rev-vdW-DF2 gives TiReS4 [P-6m2] a cell volume per atom of 18.3 Å³/atom.

SevenNet-0 (machine-learned potential) predicts that In6AlAs7 [I-4m2] (-4.5% strain applied along the [110] axis) has a cell volume per atom of 28.3 Å³/atom.

GGA-PBEsol predicts that yttrium niobate (YNbO4) [P-42_1m] has a cell volume per atom of 13.0 Å³/atom. In experiments on YNbO4 (C2/c), the volume is 12.22 Å³/atom (diffraction).

WC gives TaAl [R-3m] a cell volume per atom of 17.0 Å³/atom.

SevenNet-l3i5 (machine-learned potential) predicts that α-lithium aluminate [R-3m] (-1.2% equibiaxial strain in (0001)) has a cell volume per atom of 8.1 Å³/atom. As measured, unstrained LiAlO2 (P41212) has a volume of 10.52 Å³/atom (diffraction).

GGA-PBEsol predicts that molybdenum diboride (MoB2) [P6_3/mmc] has a cell volume per atom of 9.0 Å³/atom. Experiment gives MoB2 (P6/mmm) a volume of 8.27 Å³/atom (diffraction).

r²SCAN+D3(BJ) gives Au2CuGe3 [P-3m1] a cell volume per atom of 17.8 Å³/atom.

MEAM (force field) predicts that MnFe2Ni9 [P-3m1] (-0.75% equibiaxial strain in (0001)) has a cell volume per atom of 11.1 Å³/atom.